Simulation summary

Calculations on rhombohedral NaBiTi2O6 (space group R3, rhombohedral) with r²SCAN yield an E_f of -2.64 eV per atom. Experiment gives unstrained ZnO (wurtzite, P63mc) a = 3.249, c = 5.205 Å (synthetic). Experiment gives unstrained ZnO (zincite, P63mc) a density of 5.6 g/cm³ (synthetic). With LDA, we obtain for wurtzite ZnO (+1% uniaxial strain along [1-100]) a lattice constant a of 3.207 Å, a lattice constant c of 5.138 Å, a D_calc of 5.949 g/cm3, an average nearest-neighbor distance ⟨dNN⟩ of 1.945 Å, a d_min(O–first shell) of 1.945 Å and a largest O–ligand distance in the first coordination shell of 1.952 Å. Calculations on orthorhombic Hg4MnB2O6 (space group Pnnm, orthorhombic) with PBE+U yield an E_f of -1.48 eV per atom. Calculations on CdAs (space group Pbca) with PBE yield a bulk elastic modulus of 49 GPa. With PBEsol, we obtain for Ti4Al2CO (space group P-3m1) an average volume per atom of 13.2 Å^3/atom. With rev-vdW-DF2, we obtain for monoclinic ordered SnS0.25Se0.25Te0.5 (space group P2/m, monoclinic) (-3% biaxial strain in the (001) plane) an E_strained − E_unstrained of 10.87 meV atom⁻¹ and a mean in-plane stress (negative in compression) of -2.035 GPa. Calculations on monoclinic YScAl2N4 (space group P2/m, monoclinic) (-1% biaxial strain in the (001) plane) with LDA yield a lattice constant a of 5.233 Å, a lattice constant b of 3.064 Å, a lattice constant c of 5.378 Å, a D_calc of 4.982 g/cm3, an average nearest-neighbor distance ⟨dNN⟩ of 2.115 Å and a d_min(N–first shell) of 2.064 Å. Calculations on hexagonal ZnIn2S4 (space group P6_3mc, hexagonal) with PET-OMat-S+D3(BJ) (machine-learned potential) yield a minimum optical phonon frequency ω_min at the Γ point (imaginary modes negative) of 18.76 cm⁻¹. With LDA, we obtain for orthorhombic HfTa3Si4 (space group Pmma, orthorhombic) an average volume per atom of 15.6 Å^3/atom. With PBE+D3(BJ), we obtain for monoclinic NaInCl4 (space group C2/m, monoclinic) a mean bond length between the Na site and its 6 nearest neighbours of 2.783 Å. As measured, unstrained AlOCl (Pmmn) has a volume of 16.71 Å³/atom (diffraction). Calculations on orthorhombic AlOCl (space group Pmmn, orthorhombic) (-1% uniaxial strain along [100]) with PBE+D3(BJ) yield an average volume per atom of 14.9 Å^3/atom. With WC, we obtain for Sc4InN5 (space group C2/m) (+1.6% biaxial strain in the (001) plane, other dimensions held) a theoretical direct gap Eg,dir of 1.286 eV. Calculations on orthorhombic SnTiO4 (space group Pmn2_1, orthorhombic) with revPBE (remark: doubtful: it includes the strain energy of another functional's geometry) yield an E_f of -2.13 eV per atom. Calculations on trigonal Sn3S4Se2 (space group P3m1, trigonal) (+3.6% biaxial strain in the (0001) plane, other dimensions held) with HSE06@PBE yield a theoretical band gap of 1.42 eV. With PBEsol, we obtain for LiTa2O5 (space group Pnma) an E_f of -2.59 eV per atom. With SevenNet-0+D3(BJ) (machine-learned potential), we obtain for trigonal YScAl2O6 (space group P-3m1, trigonal) (remark: without LO-TO splitting) an ω_max(Γ) of 823 cm⁻¹. With PBE, we obtain for tetragonal Cd2HgTe3 (space group I-4m2, tetragonal) a bulk elastic modulus of 35 GPa. With LAK, we obtain for beta-Ge3N4 (+1% biaxial strain in the (0001) plane, other dimensions held) a theoretical band gap of 2.30 eV. With r2SCAN+rVV10, we obtain for trigonal ordered Ge0.875Sn0.125 (space group P3m1, trigonal) (+3% biaxial strain in the (0001) plane) an average volume per atom of 25.3 Å^3/atom. Calculations on alpha-B (+1.5% uniaxial strain along [1-100]) with CHGNet 0.3.0 (machine-learned potential) (remark: without LO-TO splitting) yield an ω_max(Γ) of 973 cm⁻¹. With PBE+D3(BJ), we obtain for hexagonal FeTaP2Cl2 (space group P-6m2, hexagonal) an average volume per atom of 16.6 Å^3/atom. Calculations on cubic LiLu4AlS8 (space group F-43m, cubic) with PET-OMat-S (machine-learned potential) yield an average volume per atom of 22.8 Å^3/atom. When NbAs2 (C2/m) is measured, the band gap is 0 eV (a metal, no gap). With AM05, we obtain for NbAs2 (space group C2/m) (started as C2) a theoretical band gap of 0.00 eV. Calculations on rhombohedral BaPbTeSe (space group R3m, rhombohedral) (+1% uniaxial strain along [0001], other dimensions held) with PBE yield a theoretical band gap of 1.60 eV. Calculations on an atomically thin sheet of InScS3 (on the lattice of BiScS3) with PBEsol yield an ionization potential (IP) of 6.90 eV. Calculations on orthorhombic KCoMnF6 (space group Imma, orthorhombic) with PBE+U yield a magnetization M of 0.78 μB per atom. With r2SCAN+rVV10, we obtain for hexagonal GaBAs2 (space group P-6m2, hexagonal) (on the lattice of GaBP2) an average nearest-neighbor distance ⟨dNN⟩ of 2.079 Å and a mean bond length between the As site and its 3 nearest neighbours of 2.079 Å. With PBEsol, we obtain for rhombohedral TaNb6N7 (space group R-3, rhombohedral) (at 3 GPa) a near-Fermi-level density of states (DOS, window half-width ≈ 0.4 eV) of 0.417 states/eV per atom. When BaTiO3 (tetragonal, P4mm) is measured, the smallest direct gap is 3.13 eV (single crystal, 298 K, from k^2 extrapolation, optical absorption edge). Calculations on rhombohedral BaTiO3 (space group R3m, rhombohedral) with GW (G₀W₀@PBE) yield a theoretical direct gap Eg,dir of 4.738 eV. With AM05, we obtain for hexagonal Y2ScAlO6 (space group P-6m2, hexagonal) (at 9 GPa) a hole effective mass (harmonic mean over directions) of 1.360 m₀. Calculations on elpasolite Rb2NaCrF6 with PBE yield a magnetization M of 0.30 μB per atom. Calculations on Ga3Al2N5 (space group I-4m2) with TPSS yield an electron band mass of 0.21 m₀.